{"compound": "Mg3N2", "space_group": "Ia-3", "method": "DFT-r2SCAN", "self-trapped hole level depth [eV]": 0.63, "self-trapping energy of the hole polaron [eV]": 0.12}
{"compound": "Sc2GeO5", "space_group": "C2/c", "system": "(100) surface", "method": "DFT-r2SCAN", "ionization energy [eV]": 6.79}
{"compound": "tetragonal HfSiSe", "space_group": "P4/nmm", "system": "(001) slab", "method": "r2SCAN+rVV10", "E_surf [J/m²]": 0.36}
{"compound": "Sc11W12MoO48", "space_group": "P2/m", "method": "r2SCAN+U", "remark": "the magnetic order is undecided", "magnetic moment per atom [μ_B/atom]": 0.21}
{"compound": "trigonal Li₂ZrN₂", "space_group": "P-3m1", "method": "r2SCAN+rVV10", "ρ [g/cm^3]": 4.40, "energy above the convex hull of competing phases [meV per atom]": -116, "E_coh per atom [eV per atom]": 5.12}
{"compound": "triclinic La₁₃Ga₂", "space_group": "P-1", "system": "(-211) slab", "method": "DFT-r2SCAN", "work function Φ [eV]": 2.99}
{"compound": "cubic Sc₁₁Ir₄", "space_group": "Fm-3m", "experiment": "volume = 19.83 Å³/atom (diffraction)", "method": "DFT-r2SCAN", "cell volume per atom [Å³ per atom]": 19.8}
{"compound": "monoclinic Y₅SnSe₅", "space_group": "C2/m", "system": "(010) slab", "method": "DFT-r2SCAN", "remark": "on (010), N next to Y, H to Sn and Y", "Ea(NH₃* dissociation, r2SCAN) [eV]": 1.31, "r2SCAN E_act for surface dissociation of NH₃ (gas-phase initial state) [eV]": 0.22, "r2SCAN final-state (FS) energy of NH₃ split into neighbouring adsorbates [eV]": -0.27, "ETS for NH₃ dissociation in r2SCAN [eV]": 0.219}
{"compound": "rhombohedral Al₆C₃N₂", "space_group": "R-3m", "method": "DFT-r2SCAN", "bulk elastic modulus [GPa]": 187}
{"compound": "monoclinic Rh₂PtSn₄", "space_group": "C2/m", "system": "(001) slab", "method": "DFT-r2SCAN", "E_surf [J/m²]": 1.02}
{"compound": "tetragonal CaFe₂P₂", "space_group": "I4/mmm", "system": "(103) slab, NM calculation", "method": "r2SCAN+rVV10", "work function Φ [eV]": 3.80}
{"compound": "orthorhombic Cs₂MgBr₄", "space_group": "Pnma", "method": "DFT-r2SCAN", "magnetic moment per atom [μ_B/atom]": 0.00}
{"compound": "hexagonal Cr₃AlC₂", "space_group": "P6₃/mmc", "system": "(10-10) slab", "method": "the study of adsorption in HSE06+D4 (starting from r2SCAN's structures)", "adsorption energy of oxygen from HSE06 with the D4 dispersion correction [eV]": -1.40}
{"compound": "orthorhombic GdV₂O₄", "space_group": "Pnma", "method": "DFT-HSE06", "theoretical E_gap [eV]": 0.73}
{"compound": "Y2CuGe3", "space_group": "Fmmm", "method": "r2SCAN+rVV10", "ρ [g/cm^3]": 6.48, "energy above the convex hull of competing phases [meV per atom]": 15, "E_coh per atom [eV per atom]": 4.92, "density of states at the Fermi level [per eV per atom]": 0.26}
{"compound": "cubic Sc₁₁Ru₄", "space_group": "Fm-3m", "method": "DFT-r2SCAN", "cell volume per atom [Å³ per atom]": 19.8}